With HSE06 with spin-orbit coupling, we obtain for ordered Hg0.5Zn0.5As2 (space group F222, orthorhombic) a theoretical bandgap of 0.2 eV.
Calculations on KSbTe (space group Cmme, orthorhombic) with r²SCAN+rVV10 yield a theoretical bandgap of 0.0 eV.
With r²SCAN+rVV10, we obtain for Bi2SnSe4 (space group R3m, rhombohedral) a theoretical bandgap of 0.0 eV.
With DFT-HSE06, we obtain for SrPbO2 (space group R-3m, rhombohedral) a theoretical bandgap of 2.5 eV.
With DFT-HSE06, we obtain for CaPb2I6 (space group P-31m, trigonal) a theoretical bandgap of 3.4 eV.
Calculations on LuFe2B2 (space group I4/mmm, tetragonal) with DFT-r2SCAN yield a theoretical bandgap of 0.0 eV.
With DFT-HSE06, we obtain for NH4GeH2Cl (space group P-1, triclinic) a theoretical bandgap of 3.3 eV.
Calculations on AsSeI (space group P3m1, trigonal) with r²SCAN+rVV10 yield a theoretical bandgap of 1.4 eV.
Measurements on CsSnIBr2 (alloy, Pm-3m) find a band gap of 1.62 eV (diffuse reflectance). With G0W0 with spin-orbit coupling, we obtain for CsSnIBr2 (space group P4/mbm, tetragonal) a theoretical bandgap of 1.3 eV.
Calculations on KGeBrCl2 (space group Pnma, orthorhombic) with DFT-r2SCAN yield a theoretical bandgap of 3.5 eV.
With DFT-HSE06, we obtain for BaFeO2F (space group P4/mmm, tetragonal) a theoretical bandgap of 2.9 eV.
With r²SCAN+rVV10, we obtain for KCaI3 (space group Pnma, orthorhombic) a theoretical bandgap of 3.8 eV.
Calculations on MgHCl (space group P4/nmm, tetragonal) with DFT-HSE06 yield a theoretical bandgap of 3.0 eV.
Calculations on PdAu2 (space group Immm, orthorhombic) with DFT-r2SCAN yield a theoretical bandgap of 0.0 eV.
With DFT-r2SCAN, we obtain for NaSrLaI6 (space group P-31c) a theoretical bandgap of 3.4 eV.
Calculations on RbCa2InCl6 (space group P2_1/m, monoclinic) with HSE06+D3 yield a theoretical bandgap of 4.8 eV.
Calculations on Li3Pd2Tl (space group P4/mmm, tetragonal) with DFT-PBE yield a theoretical bandgap of 0.0 eV.
With DFT-HSE06, we obtain for CrS (space group P42/mmc) a theoretical bandgap of 2.7 eV.
With DFT-HSE06, we obtain for Zn3P2F2 (space group P2, monoclinic) a theoretical bandgap of 1.6 eV.
Calculations on Nb2Be2Al (space group P4/mbm) with DFT-r2SCAN yield a theoretical bandgap of 0.0 eV.
When BiOBr (P4/nmm) is measured, the band gap is 2.7 eV (matlockite, approximate value). Calculations on tetragonal BiOBr (space group P4/nmm, tetragonal) with DFT-HSE06 yield a theoretical bandgap of 3.3 eV.
Calculations on Pd3Ga (space group I4/mcm) with DFT-r2SCAN yield a theoretical bandgap of 0.0 eV.
Calculations on Ga2B3N3Te2 (space group P3) with HSE06+D3 yield a theoretical bandgap of 1.2 eV.
With DFT-HSE06, we obtain for PbLaO2Br (space group Cmcm, orthorhombic) a theoretical bandgap of 3.9 eV.